Simulation summary

- alpha-Zn3P2 [P42/nmc]: GGA-PBE cell volume per atom 18.8 Å^3/atom [lab value: volume = 18.59 Å³/atom (diffraction)]
- GdPd [Cmcm]: vdW-DF2 formation energy per atom -0.98 eV atom⁻¹ [lab value: formation enthalpy = -165 kJ/mol (by direct synthesis calorimetry)]
- ZnCr2O4 [Fd-3m]: optB86b-vdW cell volume per atom 10.3 Å^3/atom [lab value: volume = 10.32 Å³/atom (298 K, diffraction)]
- Zn2P2S6 [C2/m]: optB86b-vdW unit-cell edge length a 5.962 Å, lattice parameter b 10.325 Å, lattice parameter c 6.739 Å, ∠(a, c) 107.04 ° [lab value: a = 5.98, b = 10.347, c = 6.806 Å (295 K, powder XRD, on the paper's own axes)]
- Cs2SnI6 [Fm-3m]: revPBE (remark: without LO-TO splitting) maximum zone-center phonon frequency (no LO-TO splitting) 145 cm^-1
- TiOBr [Pmmn]: r²SCAN cell volume per atom 19.4 Å^3/atom [lab value: volume = 18.77 Å³/atom (diffraction)]
- Ca2MgSi2O7 [P-421m]: rev-vdW-DF2 unit-cell edge length a 7.842 Å, lattice parameter c 4.999 Å [lab value: a = 7.843, c = 5.01 Å (akermanite (melilite type))]
- Ni$_2$B [I4/mcm]: r²SCAN unit-cell edge length a 4.927 Å, lattice parameter c 4.215 Å [lab value: a = 4.98, c = 4.24 Å (CuAl2 type (C16))]